Calculated properties

When As2Te3 (C2/m) is measured, the band gap is 1.0 eV (monoclinic, 0 K). Calculations on monoclinic As2Te3 with hybrid DFT (HSE06) yield a theoretical band gap of 0.76 eV.
With r2SCAN+rVV10, we obtain for Pt3P2S8 (P-3m1) a theoretical band gap of 2.00 eV.
Calculations on Fe19Si12O48 (P-1) with hybrid DFT (HSE06) yield a theoretical band gap of 0.63 eV.
Measurements on LiTaO3 (R3c) find an optical gap of 4.64 eV (single crystal, optical absorption). With r2SCANh, we obtain for LiTaO3 (P-1) (no spin) a theoretical band gap of 4.71 eV.
Calculations on Pb3SnTe4 (P4/mmm) with hybrid DFT (HSE06) yield a theoretical band gap of 0.67 eV.
With hybrid DFT (HSE06), we obtain for Sr3Al2As4 (C2/c) a theoretical band gap of 1.80 eV.
Calculations on Ni2GaO4 (Fd-3m) with DFT (r2SCAN) yield a theoretical band gap of 0.00 eV.
With DFT (r2SCAN), we obtain for LuFe2BC (Cmcm) a theoretical band gap of 0.00 eV.
With DFT (r2SCAN), we obtain for LaPd2Ga2 (P4/nmm) a theoretical band gap of 0.00 eV.
Experiment gives Cs2TiCl6 (Fm-3m) an optical gap of 2.54 eV (film, optical absorption onset). With hybrid DFT (HSE06), we obtain for Cs2TiCl6 (Fm-3m) a theoretical band gap of 3.57 eV.
Calculations on Ag24Mg7TiF48 (P-1) with hybrid DFT (HSE06) yield a theoretical band gap of 0.00 eV.
Calculations on ZnTaO3 (P-1) with hybrid DFT (HSE06) yield a theoretical band gap of 2.68 eV.
With DFT (r2SCAN), we obtain for KCuO2 (Cmcm) a theoretical band gap of 1.27 eV.
Calculations on smithsonite (ZnCO3) with evGW0 yield a theoretical band gap of 7.40 eV.
Measurements on ZnS (P63mc) find a band gap of 3.91 eV (2H, 2 K, gap at Gamma). With DD-r2SCANH with spin-orbit coupling, we obtain for wurtzite ZnS a theoretical band gap of 4.00 eV.
With B3LYP, we obtain for Mg8Hg7SnO16 (C2/m) a theoretical band gap of 1.03 eV.
With G0W0 with spin-orbit coupling, we obtain for Na7Al2Sb5 (P21/m) a theoretical band gap of 1.06 eV.
Calculations on Ga11Si36C36BiN12 (Cm) with hybrid DFT (HSE06) yield a theoretical band gap of 1.78 eV.
Calculations on Hf20Ag3AuSn12 (P-31m) with DFT (r2SCAN) yield a theoretical band gap of 0.00 eV.
With hybrid DFT (HSE06), we obtain for LaMo2SbO9 (C2/c) a theoretical band gap of 4.32 eV.
With hybrid DFT (HSE06), we obtain for Cu2ZnGeTe2S2 (C2) a theoretical band gap of 1.05 eV.
With hybrid DFT (HSE06), we obtain for AgInSiSe4 (I-4) a theoretical band gap of 2.36 eV.
With hybrid DFT (HSE06), we obtain for double perovskite La2ZnPtO6 a theoretical band gap of 3.35 eV.
In the lab, In4Se3 (Pnnm) shows a band gap of 0.65 eV. Calculations on In4Se3 (Pnnm) with DFT (r2SCAN) yield a theoretical band gap of 0.51 eV.
With DFT (r2SCAN), we obtain for Ba8AuTa7O16N8 (P4mm) a theoretical band gap of 0.19 eV.
Calculations on Cs3Ta(O2)4 (I-42m) with hybrid DFT (HSE06) yield a theoretical band gap of 5.31 eV.
Calculations on Ag2MgSnS4 (I-4) with hybrid DFT (HSE06) yield a theoretical band gap of 1.93 eV.
As measured, PbBr2 (Pnma) has a band gap of 4.1 eV (8 K, two-photon excitation spectroscopy). With hybrid DFT (HSE06), we obtain for PbBr2 (P-3m1) a theoretical band gap of 3.25 eV.
Calculations on Ga2SiS (I-42d) with DFT (r2SCAN) yield a theoretical band gap of 1.70 eV.
As measured, Ag2SnSe3 (phase not stated) has a band gap of 0.84 eV (77 K, photoelectric measurements). With hybrid DFT (HSE06), we obtain for Ag2SnSe3 (Cc) a theoretical band gap of 0.71 eV.
With DFT (r2SCAN), we obtain for Hf4NiN2 (Cmcm) a theoretical band gap of 0.00 eV.
Calculations on LiAgF2 (R-3m) with hybrid DFT (HSE06) yield a theoretical band gap of 3.31 eV.